Benchmark for DyPd2In (Fm-3m)

Volume
- calculated, SevenNet-0 (machine-learned potential): 19.68 Å³/atom
- calculated, PBEsol+U: 19.04 Å³/atom
- calculated, DFT-PBE: 19.63 Å³/atom
- calculated, GAM: 20.97 Å³/atom
- calculated, DFT (r2SCAN): 19.14 Å³/atom
- calculated, DFT-PBEsol: 18.74 Å³/atom
- calculated, MACE-MPA-0 (machine-learned potential): 19.68 Å³/atom
- measured: 18.97 Å³/atom (diffraction)

Lattice constant a
- calculated, DFT-PBEsol: 6.693 Å
- measured: 6.72 Å (diffraction)